With r²SCAN, we obtain for monoclinic LuNiScSi2 (C2/m) a volume of 16.8 Å³/atom.
With r²SCAN, we obtain for Ti4AlAs (I422) a volume of 16.3 Å³/atom.
Measurements on AlH4K (I41/a) find a volume of 15.62 Å³/atom (diffraction). Calculations on tetragonal AlH4K (P42/nmc) with HSE yield a volume of 16.7 Å³/atom.
With GGA-PBE, we obtain for Na4MoO5 (P-1) a volume of 12.6 Å³/atom.
As measured, Eu2SiS4 (P21/m) has a volume of 23.93 Å³/atom (100 K, diffraction). Calculations on Eu2SiS4 (Fddd) with GGA-PBE yield a volume of 26.3 Å³/atom.
Experiment gives Cr2FeO4 (Fd-3m) a volume of 10.50 Å³/atom (diffraction). Calculations on tetragonal spinel Cr2FeO4 with r2SCAN+U yield a volume of 10.6 Å³/atom.
With r²SCAN, we obtain for tetragonal ordered Cs0.5Rb0.5TlF2 (I4/mmm) a volume of 20.5 Å³/atom.
Calculations on trigonal F2Lu2O4Th (P-3m1) with r²SCAN yield a volume of 13.3 Å³/atom.
As measured, CrLiO2 (R-3m) has a volume of 8.76 Å³/atom (diffraction). With r2SCANh, we obtain for layered CrLiO2 a volume of 8.6 Å³/atom.
In experiments on FeO3Tm (Pnma), the volume is 11.10 Å³/atom (diffraction). With r²SCAN, we obtain for orthorhombic FeO3Tm (Pnma) a volume of 10.9 Å³/atom.
With r²SCAN, we obtain for HfTa2O6F2 (Cmm2) a volume of 12.6 Å³/atom.
With GGA-PBE, we obtain for tetragonal BaCu2Mg2 (I4/mmm) a volume of 24.0 Å³/atom.